Crystal  Symmetry  Case  Functional  Remark  Result  measured
Mg4LaGa3  P4/mmm  neutral Ga-on-Mg antisite, 32-atom cell  DFT-HSE06  -  density of states N(E) averaged over approximately E_F ± 0.4 eV 0.262 states/eV per atom  -
Ni6Pd  #166  -  DFT-r2SCAN  -  density of states N(E) averaged over approximately E_F ± 0.4 eV 1.195 states/eV per atom; DOS spin polarization near E_F -74.50 %; maximum local spin moment 0.802 Bohr magnetons  -
ordered Ta0.5Nb0.5W  #123  (110) facet, 11.3 Å film  HSEsol+SOC  -  computed energy gap 0.0 eV  -
As3Ca2Mg5N2  #139  neutral Mg-site vacancy (site 2 of 2), 24-atom cell  DFT-HSE06  -  density of states N(E) averaged over approximately E_F ± 0.4 eV 0.546 states/eV per atom  -
Al2C3Nb2Ti3  #160  neutral C-site vacancy (site 1 of 3), 40-atom cell, from the pure elements  r²SCAN+D3(BJ)  -  defect formation enthalpy ΔH_f 2.7 eV  -
Fe2O6ScSn  #146  neutral Sc interstitial, 40-atom cell  DFT-PBEsol  -  density of states N(E) averaged over approximately E_F ± 0.4 eV 0.565 states/eV per atom; total spin moment m_s of the cell 0.025 Bohr magnetons; maximum local spin moment 3.320 Bohr magnetons  -
B20 RuSi  -  Ni on the Si site, 1 in 16  DFT-HSE06  doubtful: it includes the strain energy of another functional's geometry  substitution energy 2.7 eV  -
CdN2Si  #122  (110) facet, 6.7 Å film  DFT-PBEsol  -  electron affinity χ 4.2 eV  -
TiMoPd6  Pmm2  neutral Pd vacancy (site 3 of 4), 32-atom cell, from the pure elements  PET-OMat-S (machine-learned potential)  -  defect formation enthalpy ΔH_f 2.0 eV  -
wolframite-type GaO4Ta  #13  Na on the Ta site, 1 in 8  DFT-PBEsol  -  computed maximum bandgap in the neighbourhood of the Fermi energy 3.223 eV; computed ε(lowest unoccupied) − ε(highest occupied) 0.000 eV  undoped GaO4Ta (P2/c): band gap = 4.61 eV (powder, diffuse reflectance)
Sc8SeSi3Te4  #166  Bi on the Sc site (next to 3 Si and 3 Te), 1 in 16  vdW-DF3-opt1  -  density of states N(E) averaged over approximately E_F ± 0.4 eV 0.359 states/eV per atom  -
LaNiO4Sr  #63  Zr on the La site, 1 in 4  DFT-r2SCAN  -  density of states N(E) averaged over approximately E_F ± 0.4 eV 0.080 states/eV per atom; DOS spin polarization near E_F 86.28 %; total spin moment m_s of the cell 5 Bohr magnetons; maximum local spin moment 1.395 Bohr magnetons  -